Within GGA-PBEsol, WCo2Al in Fm-3m (spins alternating (001) planes) is found to have a mean atomic volume of 12.3 Å³ per atom.
Within HSE06 hybrid DFT, dicesium trisulfide in Cmc2_1 ((010) plane strained biaxially by +1%) is found to have a computed band gap of 2.39 eV.
K4PtPdC4 in P-3m1 was studied in WC (remark: doubtful), where its hole conductivity effective mass (directional harmonic mean) equals 0.612 m_0.
Within GGA-PBE, LiC in Immm (-0.75% biaxial strain in the (100) plane) is found to have a lowest optical phonon frequency at Γ (imaginary shown as negative) of 285.5 cm-1, an average high-frequency dielectric constant of 3.331 and a n∞ (orientational average) of 1.825.
Within GGA-PBEsol, Zn6S5Se in P3m1 ((0001)-plane biaxial strain: -3%, cell clamped out of plane) is found to have an average nearest-neighbour interatomic distance of 2.282 Å, a minimum first-shell distance around Se of 2.349 Å and a longest Se–neighbour distance in the first coordination sphere of 2.393 Å.
ScIn2AlO6 in Cm (+2% biaxial strain in the (010) plane) was studied in DFT-LDA, where its electron effective mass m* equals 0.32 m_0.
Within WC, a sheet of Bi2NiTe4 is found to have a near-Fermi-level density of states (DOS, window half-width ≈ 0.2 eV) of 0.817 states/eV per atom.
Within GGA-PBE, Zn2Pb3S3Se2 in R3m (remark: doubtful: the gap is so narrow that the bands may be inverted) is found to have a hole conductivity effective mass (directional harmonic mean) of 0.504 m_0.
Within PBE+D3, HgCd3S3Se in Pm (uniaxial strain ∥ [001]: +3%) is found to have a mean atomic volume of 26.4 Å³ per atom.
Within GGA-PBEsol, CoMo3 in Immm (remark: not the ground state) is found to have a magnetic moment of 0.29 μB/atom.
Cu4Zr3Ge2 in P-62m (uniaxial strain ∥ [1-100]: -1%) was studied in PW91, where its computed band gap equals 0.00 eV.
Within GW (G0W0@PBE), MoWS4 in P-3m1 ((0001) plane strained biaxially by +1%) is found to have a computed band gap of 1.32 eV. Experiment gives unstrained MoWS4 (alloy, P63/mmc) a band gap of 1.4 eV (photoluminescence at ambient conditions).